Crystal, Space group, System, Method, Remark, Result, experiment
alpha-SnO, -, -, DFT (PBE), -, V/N 19.0 Å³/atom, volume 17.48 Å³/atom (diffraction)
C15 ScCo₂, -, -, "PET-OMat (a learned potential that was trained on PBE), at its own relaxed structure and not DFT's", -, E_f -0.35 eV per atom, "formation enthalpy -97.5 kJ/mol (give or take 0.022, by direct synthesis calorimetry)"
orthorhombic CaZrO₃, Pnma, -, optB86b-vdW, -, orientation-averaged shear modulus G 89.6 GPa; Young's modulus of a randomly oriented polycrystal 226 GPa; Poisson's ratio (polycrystalline average) 0.261; elastic stiffness c11 301 GPa; elastic stiffness c12 88.2 GPa; elastic stiffness c13 116 GPa, Young's modulus 180 GPa (ceramic)
chalcopyrite ZnSnAs₂, I4̄2d, -, DFT (r2SCAN), -, E_f -0.26 eV per atom, formation enthalpy -58.6 kJ/mol
wolframite-type MnMoO₄, -, -, r²SCANh, -, lattice parameter a 4.774 Å; cell length b 5.744 Å; cell length c 4.932 Å; angle β between lattice vectors a and c 90.55 deg, -
BaMnO₃, P6₃mc, -, "r²SCAN+U, harmonic", with Born charges and ε∞ in PBEsol+U, highest Γ phonon frequency (with NAC) 676 cm-1, -
CdCl2-type NiCl2, R-3m, on the r2SCAN+U+rVV10 structure, "r²SCAN+U+rVV10 with independent particles and G0W0's gap, at 589 nm", -, refractive index (RI) 1.96; birefringence 0.0761, -
hauerite (MnS₂), -, -, HSEsol, in its own antiferromagnetic order, net magnetic moment μ 0.00 Bohr magnetons per atom, -
Mn₃Sn, P6₃/mmc, -, rev-vdW-DF2, -, lattice parameter a 5.449 Å; cell length c 4.335 Å, "a = 5.66, c = 4.53 Å (hexagonal DO19)"
Ag8SnSe6, Pmn21, -, optB86b-vdW, it relaxed far from the starting structure, lattice parameter a 8.041 Å; cell length b 7.768 Å; cell length c 10.967 Å, "a = 11.07 Å (β', 298 K, on the paper's own axes)"
Cu₂ZnSnSe₄, I4̄2m, -, hybrid DFT (HSE06), -, V/N 23.4 Å³/atom, volume 22.93 Å³/atom (diffraction)
Tl₂O, R3̄m, -, LAK, -, E_f -0.76 eV per atom, "formation enthalpy -167 kJ/mol (298 K, Kubaschewski thermochemical tables)"
PbCu₂O₂, C2/c, -, PBE0, -, theoretical bandgap 2.51 eV, "band gap 1.7 eV (powder, optical measurement)"
spinel CoCr₂O₄, -, -, LAK, -, spin moment of cobalt 2.48 μ_B; spin moment of chromium 2.47 μ_B, -
half-Heusler TiCoSn, -, -, AM05, -, E_f -0.34 eV per atom, -
pyrite-type PtAs₂, -, -, hybrid DFT (HSE06), -, E_f -0.68 eV per atom, "formation enthalpy -175.7 kJ/mol (powder, 298 K, torsion effusion decomposition pressures)"